DFT results

When SrAl2O4 (P21) is measured, the formation enthalpy is -2338.9 kJ/mol (298 K). vdW-DF3-opt2 predicts that alpha-SrAl2O4 has an enthalpy of formation of -3.26 eV/atom. Measurements on LuCoC2 (Amm2) find a Debye temperature of 444 K (orthorhombic CeNiC2-type, calorimetric, low temperature specific heat). DFT-PBEsol predicts that orthorhombic LuCoC2 (Amm2, #38) has a speed of sound for longitudinal waves of 5.90 km/s, a shear sound velocity of 3.36 km/s and a Debye temperature (ΘD) of 494 K.